Task: estimate the PET-OMAD-S (machine-learned potential) result for M-type YTaO<sub>4</sub> (+1% strain applied along the [100] axis) (remark: without LO-TO splitting).
Answer: highest zone-center phonon frequency 798 cm-1
As measured, unstrained YTaO4 (C2/c) has a highest zone-centre phonon of 825 cm⁻¹ (powder, Raman at room temperature).

Task: estimate the OFR2 result for SrRuHgH<sub>6</sub> (R3m, no. 160).
Answer: volume 11.1 Å³/atom

Q: What does PET-OMat-S (machine-learned potential) give for RhIn<sub>2</sub> (P4/mmm, no. 123) (lattice fixed to that of CoIn<sub>2</sub>) (remark: without LO-TO splitting)?
A: The highest zone-center phonon frequency is 251 cm-1.

Q: What does OFR2 give for BaNaN (I4mm)?
A: The computed band gap is 0.46 eV.